First-principles data

We ran r²SCAN on a (151)-oriented Fe5Co4Si surface [Cmmm, orthorhombic] and found that its workfunction is 4.86 eV.
We ran r²SCAN on cubic Tl2O3 and found that its volume per atom is 14.9 Å³ per atom. Experiment gives it a volume of 14.65 Å³/atom (diffraction).
We ran r²SCAN on BaTh2W6Si6C3 [P4/mmm] and found that its magnetization M is 0.00 Bohr magnetons per atom.
We ran r2SCAN+U (on a learned potential's structures, which DFT didn't relax again where its forces were small, with any size correction from that potential's own relaxations) on MnIn(PO4)2 [C2/m, monoclinic] (ion: H, by: interstitial, directions: 1) and found that its diffusion barrier of interstitial hydrogen along the most favourable path is 0.21 eV.